Benchmark for B2 YIn (Pm-3m)

Volume. In the lab it is 27.65 Å³/atom (diffraction). Calculations give 26.01 Å³/atom with r2SCAN+D3(BJ), 26.46 Å³/atom with r2SCAN, 26.83 Å³/atom with SevenNet-l3i5 (machine-learned potential), 26.51 Å³/atom with HSE06, 24.46 Å³/atom with LDA, 26.85 Å³/atom with rVV10, 28.03 Å³/atom with BLYP, 28.69 Å³/atom with vdW-DF2, 26.71 Å³/atom with PBE, 26.66 Å³/atom with mBEEF, 25.43 Å³/atom with PBEsol, 25.43 Å³/atom with PET-OMAD-S (machine-learned potential), 26.42 Å³/atom with rSCAN and 26.54 Å³/atom with optB88-vdW.

Lattice constant a. Experiment gives 3.806 Å (CsCl type, 298 K) and 3.81 Å (diffraction). Calculations give 3.699 Å with PBEsol and 3.754 Å with r2SCAN.